{"formula": "orthorhombic Ca₆PdZn₂", "sg": "Immm", "xc": "DFT (r2SCAN)", "formation energy [eV per atom]": -0.22}
{"formula": "monoclinic Cl₆Mn₂V", "sg": "C2/m", "xc": "r2SCAN+U+rVV10", "largest spin moment within a sphere [μB]": 4.49}
{"formula": "monoclinic S₃SeSn₂", "sg": "Cm", "xc": "r2SCAN+rVV10", "elastic constant (C46) [GPa]": -15.1}
{"formula": "orthorhombic GaLa₂Pd₂", "sg": "Immm", "xc": "DFT (r2SCAN)", "electrons per atom (filled shells, La 5d)": 2.1, "band centre from the Fermi level (filled shells, La 5d) [eV]": -2.18, "electrons per atom (filled shells, La 4f)": 0.2, "band centre from the Fermi level (filled shells, La 4f) [eV]": -1.91, "electrons per atom (filled shells, Pd 4d)": 9.2, "band centre from the Fermi level (filled shells, Pd 4d) [eV]": -3.39}
{"formula": "trigonal Cs₂F₆U", "sg": "P-3m1", "xc": "r2SCAN+U", "field gradient Vzz (Cs) [×10²¹ V/m²]": -3.79, "field gradient's asymmetry (Cs)": 0.00, "quadrupole coupling size (Cs) [MHz]": 0.314, "highest NQR line (Cs) [MHz]": 0.067, "field gradient Vzz (F) [×10²¹ V/m²]": 1.70, "field gradient's asymmetry (F)": 0.05}
{"formula": "monoclinic Ba₂MoO₆Sr", "sg": "P2₁/c", "xc": "r2SCAN shifted to the HSE06 gap", "onset of direct absorption at 1 per μm [eV]": 3.97, "computed onset above band gap [eV]": 0.37, "onset of direct absorption at 10 per μm [eV]": 4.14, "direct absorption at 589 nm [per μm]": 0.00, "efficiency of an ideal solar cell 0.5 μm thick by direct absorption [%]": 0.1}
{"formula": "La5FeRe3O16", "sg": "P-1", "xc": "DFT (r2SCAN)", "Curie temperature [K]": 167, "mean field temperature [K]": 416, "Curie Weiss temperature [K]": -367, "magnon bandwidth [meV]": 112, "measured": "Curie-Weiss temperature = -84 K (pillared perovskite)"}
{"formula": "rhombohedral Ba₆N₆OW₂", "sg": "R-3", "xc": "DFT (r2SCAN)", "electron mass (in the ab plane) [m_e]": 1.8, "electron mass (along c) [m_e]": 2.0}
{"formula": "triclinic C₂₀H₆F₈N₆O₆", "sg": "P-1", "xc": "hybrid DFT (HSE06)", "computed least direct gap [eV]": 5.23, "computed band gap with spin-orbit coupling [eV]": 5.23}
{"formula": "tetragonal Sc₅Si₃", "sg": "I4/mcm", "xc": "DFT (r2SCAN)", "formation energy [eV per atom]": -0.74, "measured": "Sc5Si3 (P63/mcm): formation enthalpy = -719.1 kJ/mol, or -0.9316 eV/atom (solute-solvent drop calorimetry at 1473 K)"}
{"formula": "Sr3Al3TaSi2O14", "sg": "P321", "xc": "DFT (r2SCAN)", "quadrupole coupling size (Al) [MHz]": 7.90, "highest NQR line (Al) [MHz]": 2.37, "field gradient Vzz (Ta) [×10²¹ V/m²]": -11.7, "field gradient's asymmetry (Ta)": 0.00, "quadrupole coupling size (Ta) [MHz]": 897, "highest NQR line (Ta) [MHz]": 192}
{"formula": "trigonal Cl₆KPaRb", "sg": "P-31c", "xc": "r2SCAN+rVV10", "sizes of spin moments (with spin-orbit coupling, Pa) [μB]": 0.86, "net spin moment (with spin-orbit coupling) [μB per formula unit]": 0.93}